Computed values

crystal; symmetry; system; theory; remark; result; experiment
Rb2P3; Fmmm; neutral P vacancy defect (VP) (site 1 of 2), 30-atom cell; r²SCAN; -; "computed widest gap near the Fermi level 0.387 eV; computed gap between filled and empty levels 0.343 eV"; -
ZnCd2S3; Pmn21; -; GGA-PBEsol; -; "computed widest gap near the Fermi level 1.197 eV; computed gap between filled and empty levels 1.197 eV"; -
Y3BiO3; P-1; Se substituting for O (site 3 of 3), 1 in 12; DD-r2SCANH; -; "computed widest gap near the Fermi level 0.915 eV; computed gap between filled and empty levels 0.915 eV"; -
antifluorite magnesium germanide; Fm-3m; -; MVS; -; "computed widest gap near the Fermi level 0.786 eV; computed gap between filled and empty levels 0.786 eV"; band gap 0.53 eV (300 K, indirect)
germanium diselenide (GeSe2); Fdd2; -; GGA-PBEsol; -; "computed widest gap near the Fermi level 1.389 eV; computed gap between filled and empty levels 1.389 eV"; GeSe2 (P21/c): band gap 2.74 eV (at an unstated temperature)
Mg5P8; C2/m; -; LAK; -; "computed widest gap near the Fermi level 1.110 eV; computed gap between filled and empty levels 1.110 eV"; -
KBr2Cl; Cm; substitutional Se impurity at the Br site (SeBr) (3-fold site), 1 in 16; DD-r2SCANH; doubtful; computed widest gap near the Fermi level 3.162 eV; -
MnNa2GeO4; Pc; neutral Ge vacancy defect (VGe), 32-atom cell; DD-RSH-CAM; -; "computed widest gap near the Fermi level 5.444 eV; computed gap between filled and empty levels 5.444 eV; net spin moment of the cell 16 μB; largest spin moment on one atom 3.599 μB"; -